cubic LaAlO3 (Pm-3m) (-1% uniaxial strain along [001]) was studied in PBEsol+D4, where its calculated lowest direct bandgap equals 3.440 eV. Experiment gives unstrained LaAlO3 (rhombohedral perovskite, R-3c) a band gap of 5.5 eV (single crystal, 300 K, VUV optical absorption).
Within r2SCAN, ordered W0.5Mo0.5O3 (No. 38) (+1.5% uniaxial strain along [010]) is found to have a calculated lowest direct bandgap of 1.931 eV.
Within HSE06@PBE, BiSbTe3 (No. 156) (+1.5% uniaxial strain along [11-20]) is found to have a calculated lowest direct bandgap of 0.465 eV.
Within PBEsol+SOC, rock-salt RbI (Fm-3m) is found to have a calculated lowest direct bandgap of 3.395 eV. Experiment gives RbI (Fm-3m) a band gap of 6.2 eV (at an uncertain temperature).
InScO3 (No. 155) was studied in HSE06, where its calculated lowest direct bandgap equals 4.729 eV.
Within PBE+D3(BJ), high quartz (silicon dioxide) (-3% biaxial strain in the (0001) plane) is found to have a calculated lowest direct bandgap of 6.873 eV. As measured, unstrained SiO2 (P42/mnm) has an optical gap of 8.75 eV (single crystal, 290 K, optical absorption threshold).
Within PBE, lanthanum arsenide (No. 194) (started as wurtzite) is found to have a calculated lowest direct bandgap of 0.401 eV.
GaInPAs (No. 160) (+2.4% biaxial strain in the (0001) plane, other dimensions held) was studied in HSE06, where its calculated lowest direct bandgap equals 0.682 eV.
stannic oxide (No. 154) was studied in HSE06@PBE, where its calculated lowest direct bandgap equals 3.392 eV. When SnO2 (P42/mnm) is measured, the band gap is 3.6 eV (300 K, optical).
Within mBJ, MoHfO5 (No. 6) is found to have a calculated lowest direct bandgap of 1.024 eV.
Within PBEsol0, ordered Ge0.5Si0.5O2 (No. 3) is found to have a calculated lowest direct bandgap of 6.835 eV.
Within PBE, Ta2LiRbO6 (No. 25) (on the lattice of KLiTa2O6) is found to have a calculated lowest direct bandgap of 2.451 eV.